Benchmark for NaLa(SeO3)2 (P21/c)

Volume. Measurements give 14.64 Å³/atom (diffraction). Calculations give 14.71 Å³/atom with r2SCAN.